First-principles data

AlGaInP3 [Cm], -0.75% biaxial strain parallel to (100) | DFT-r2SCAN | calculated smallest direct gap 1.963 eV
AlGaAs2 [P3m1], at p = 2 GPa | GW (G0W0 from PBE) | calculated smallest direct gap 1.721 eV
body-centered tetragonal ZnO, +2% biaxial strain parallel to (001) | HSE06@PBE | calculated smallest direct gap 2.474 eV; vs measured: unstrained ZnO (hexagonal, P63mc): band gap = 3.35 eV
Ti2CO2 [I-4m2] | DFT (LDA) | calculated smallest direct gap 0.954 eV
WSnO5 [I4mm] | DFT (LDA) | calculated smallest direct gap 2.259 eV
NbTaLi2O6 [R3], uniaxial [0001] strain of +1% | HSE06@PBE | calculated smallest direct gap 5.464 eV
AlGa2Sc3N6 [Cm], at p = 12 GPa | HSEsol | calculated smallest direct gap 3.270 eV
ZrHfGa2P4F2 [Imm2], at p = 2 GPa | PBE0 | calculated smallest direct gap 1.078 eV
rutile FeF2 [P42/mnm], ε = +2% along [100], all other strain components zero | r2SCAN0 | calculated smallest direct gap 4.840 eV | largest spin moment on one atom 3.763 μB; vs measured: unstrained FeF2 (rutile, P42/mnm): ordered moment = 4.05 μB (powder, for Fe, neutron diffraction)
GeMoAs2F4 [Amm2] | DFT-HSE06 | calculated smallest direct gap 1.580 eV
SnSe2, 2D sheet | DFT-HSE06 | calculated smallest direct gap 1.843 eV
MnSe [P63/mmc] | SCAN | calculated smallest direct gap 1.099 eV; vs measured: MnSe (F-43m): band gap = 3.4 eV (film)
omeiite (OsAs2) [Pnnm], +1.5% biaxial strain parallel to (010) | HSE06@PBE | calculated smallest direct gap 1.483 eV
Al3Y2N5 [I4/mmm] | DFT-PBE | calculated smallest direct gap 0.324 eV
Al4AsPSb2 [Pm], at p = 1.5 GPa | HSE06@PBE | calculated smallest direct gap 1.345 eV
ZnCd5SSe5 [Pm], uniaxial [010] strain of +1.2% | DFT-PBE | calculated smallest direct gap 0.522 eV
cubic BN, -2.4% biaxial (001) strain at constant perpendicular cell length | HSEsol | calculated smallest direct gap 10.60 eV; vs measured: BN (hexagonal layered, P63/mmc): smallest direct gap = 6.36 eV (film, 300 K, photocurrent excitation spectroscopy)
WIn6O12 [R-3], -0.75% biaxial strain parallel to (0001) | HSE06@PBE | calculated smallest direct gap 3.767 eV
PbBaPI [Pmm2] | B3LYP | calculated smallest direct gap 1.776 eV
beta-SiC | WC | calculated smallest direct gap 4.503 eV; vs measured: smallest direct gap = 6.0 eV (cubic, 300 K)
AlInP2 [R3m], at p = 8 GPa | HSE06@PBE | calculated smallest direct gap 2.965 eV; vs measured: Al0.5In0.5P (alloy, F-43m): smallest direct gap = 2.61 eV (film, 6e+17 carriers per cm³, p-type cladding layer in laser structure, photoreflectance)
Zr4S5Se3, 2D sheet, biaxial strain ε∥ = +3.2% | DFT-PBEsol | calculated smallest direct gap 1.030 eV
AgRbI2 [P-3m1], at p = 1 GPa | DFT-r2SCAN | calculated smallest direct gap 2.941 eV
CdSrLi8B4O12 [P2/m] | HSE06@PBE | calculated smallest direct gap 5.287 eV